Computed values

Al4CO4 (space group Cmc2_1) by CHGNet 0.3.0 (machine-learned potential) (remark: without LO-TO splitting) → highest phonon wavenumber at q = 0 (without LO–TO splitting) 786 cm^-1
VNO2F6 (space group Cmmm), at 3 GPa by PET-OMat-S+D3(BJ) (machine-learned potential) (remark: without LO-TO splitting) → highest phonon wavenumber at q = 0 (without LO–TO splitting) 2459 cm^-1
VFe4Pd (space group F-43m), on the lattice of NbFe4Pd by MACE-MPA-0 (machine-learned potential) (remark: without LO-TO splitting) → highest phonon wavenumber at q = 0 (without LO–TO splitting) 263 cm^-1
Na2KPS4 (space group I-42m), on the lattice of Na2TlPS4 by SG4 (remark: without LO-TO splitting) → highest phonon wavenumber at q = 0 (without LO–TO splitting) 536 cm^-1
ordered Zn0.5Cd0.5SnPAs (space group C2), +3% uniaxial strain along [001], other dimensions held by PET-MAD-S 1.6 (machine-learned potential) (remark: without LO-TO splitting) → highest phonon wavenumber at q = 0 (without LO–TO splitting) 312 cm^-1
V4MoC4 (space group I4/m) by DFT-HSE06 (remark: without LO-TO splitting) → highest phonon wavenumber at q = 0 (without LO–TO splitting) 763 cm^-1
Ni3Cu2 (space group R-3m), at 8 GPa by MACE-MPA-0 (machine-learned potential) (remark: without LO-TO splitting) → highest phonon wavenumber at q = 0 (without LO–TO splitting) 286 cm^-1
Sc2Te2Se (space group Cc), +1.5% shear strain between [010] and [001] by DFT-PBEsol (remark: without LO-TO splitting) → highest phonon wavenumber at q = 0 (without LO–TO splitting) 277 cm^-1
CrMn2Ni (space group Fm-3m), +3.6% biaxial strain in the (001) plane, other dimensions held by DFT-PBEsol (remark: doubtful; without LO-TO splitting) → highest phonon wavenumber at q = 0 (without LO–TO splitting) 240 cm^-1
YTiC (space group P4/nmm) by DFT-r2SCAN (remark: without LO-TO splitting) → highest phonon wavenumber at q = 0 (without LO–TO splitting) 694 cm^-1
TiWMo2Si8 (space group P4/mmm) by DFT-HSE06 (remark: without LO-TO splitting) → highest phonon wavenumber at q = 0 (without LO–TO splitting) 442 cm^-1
TiAl2 (space group P6_222) by DFT-HSE06 (remark: without LO-TO splitting) → highest phonon wavenumber at q = 0 (without LO–TO splitting) 360 cm^-1
Cu2ZnPbSe4 (space group I-4) by DFT-r2SCAN (remark: without LO-TO splitting) → highest phonon wavenumber at q = 0 (without LO–TO splitting) 200 cm^-1
BaAgGa (space group P4/nmm) by DFT-HSE06 (remark: without LO-TO splitting) → highest phonon wavenumber at q = 0 (without LO–TO splitting) 140 cm^-1
NaO (space group P6_3/mmc), at 1.5 GPa by DFT-r2SCAN (remark: without LO-TO splitting) → highest phonon wavenumber at q = 0 (without LO–TO splitting) 789 cm^-1 [expt.: NaO (P-62m) at ambient pressure: highest zone-centre phonon 793 cm⁻¹ (powder, Raman spectroscopy)]
TiPd2 (space group I4/mmm), +2% uniaxial strain along [100] by DFT-PBEsol (remark: without LO-TO splitting) → highest phonon wavenumber at q = 0 (without LO–TO splitting) 213 cm^-1
Ba4SSe3 (space group R-3m), on the lattice of Pb4SSe3 by DFT-PBEsol (remark: without LO-TO splitting) → highest phonon wavenumber at q = 0 (without LO–TO splitting) 260 cm^-1
TiNbPtAl3 (space group Amm2) by DFT-HSE06 (remark: without LO-TO splitting) → highest phonon wavenumber at q = 0 (without LO–TO splitting) 370 cm^-1
Cu3Au-type MnNi3, +2% uniaxial strain along [001] by HISS (remark: doubtful: the run may have ended in a false, metastable or unconverged electronic or spin state; without LO-TO splitting) → highest phonon wavenumber at q = 0 (without LO–TO splitting) 300 cm^-1
Mg4Co (space group I4/m) by WC (remark: without LO-TO splitting) → highest phonon wavenumber at q = 0 (without LO–TO splitting) 311 cm^-1
InTaO4 (space group I4_1/a) by DFT-HSE06 (remark: without LO-TO splitting) → highest phonon wavenumber at q = 0 (without LO–TO splitting) 812 cm^-1 [expt.: InTaO4 (P2/c): highest zone-centre phonon 829 cm⁻¹ (powder, Raman scattering)]
Zr3ScCd4 (space group I4mm), on the lattice of Zr3ScAu4 by DFT-PBEsol (remark: without LO-TO splitting) → highest phonon wavenumber at q = 0 (without LO–TO splitting) 245 cm^-1
ordered Sn0.4Ge0.6S0.4Te0.6 (space group Cm), +0.5% uniaxial strain along [100] by DFT-HSE06 (remark: without LO-TO splitting) → highest phonon wavenumber at q = 0 (without LO–TO splitting) 255 cm^-1
Sc3MgIn2 (space group P4/mmm) by DFT-HSE06 (remark: without LO-TO splitting) → highest phonon wavenumber at q = 0 (without LO–TO splitting) 269 cm^-1